Simulation summary

potassium hexafluorostannate (space group P42/mnm) by HSE06 → computed band gap 7.8 eV
tin disulfide (space group Pc) by a calculation of effective masses (r²SCAN on HSE06+D3's structure, without spin-orbit coupling) → effective hole mass mh* along the direction of smallest mass 0.62 m0, splitting between the top two valence bands at the VBM 0.00 eV, minimum interband spacing to the next-higher band over near-edge electron states 0.00 eV, minimum energy spacing between the highest and second-highest valence bands near the band edge 0.00 eV, abs(Ec↑ − Ec↓) 0.00 eV, energy separation between the VBM and the opposite-spin valence band edge 0.00 eV
Sr2Cu2Ga (space group C2/c) by r2SCAN → total magnetic moment per atom 0.0 μ_B/atom
wurtzite magnesium sulfide by PBEsol → volume 23 Å^3/atom [experiment: MgS (Fm-3m): volume = 17.61 Å³/atom (diffraction)]
MgAg5 (space group P-3m1) by PBE → formation energy per atom 0.0 eV atom⁻¹
LiMnSb (space group P4/nmm) by r2SCAN → m*_DOS,e 3.29 m0, lightest principal electron mass 1.26 m0, maximum directional electron effective mass 2.14 m0, CB to CB+1 separation ΔE at the CBM k-point 0.00 eV, m*_DOS,h 3.04 m0, effective hole mass mh* along the direction of smallest mass 0.67 m0
RbKTe (space group P4/nmm) by DD-RSH-CAM with spin-orbit coupling → computed band gap 3.5 eV
BaNi2H6 (space group P6/mmm) by r2SCAN → r.m.s. velocity on the Fermi surface 3.11 10⁵ m/s, middle plasma frequency divided by the lowest 1.3
Lu4SeS4 (space group I4/m) by r²SCAN, for the best-conducting or the mean polarisation → lowest plasmon energy for the most conductive or the average polarisation 2.09 eV
NaAgSe (space group P4/nmm) by HSE06 → computed band gap 0.9 eV
barium indium niobate (space group Fm-3m) by DD-r²SCANH with spin-orbit coupling → lowest direct band-to-band transition energy minus band gap in DD-r2SCANH 0.06 eV
TlI (space group Cmcm) by a calculation of masses (PBEsol's bands fitted to HSE06's, with spin-orbit coupling) → assured DOS mass md* for electrons from HSE06 0.66 m0
LiCaN (space group Pnma) by r2SCAN → total magnetic moment per atom 0.0 μ_B/atom
MgPtO3 (space group R-3), temperature: 300, grain: 20 by Boltzmann equation in PET-MAD, on a structure that the potential relaxed and DFT didn't → relative coherence contribution to the lattice thermal conductivity at 300 K (BTE, machine-learned potential) 1 %, fractional four-phonon scattering rate Γ4/Γ_tot of heat-carrying phonons at 300 K from the Boltzmann transport equation (BTE) using an ML interatomic potential 6 %, phonon mean-free-path at a normalised accumulated thermal conductivity of 0.5 at 300 K (Peierls–Boltzmann equation, ML interatomic potential) 59.8 nm, mean phonon thermal conductivity κph at 300 K and 20 nm grain size from the Boltzmann transport equation with a machine-learned interatomic potential 5.39 W m-1 K-1
MgBe2As2 (space group P-3m1) by HSE06 → total magnetic moment per atom 0.0 μ_B/atom
InHSeS (space group Cmc21) by r²SCAN+rVV10 → total magnetic moment per atom 0.0 μ_B/atom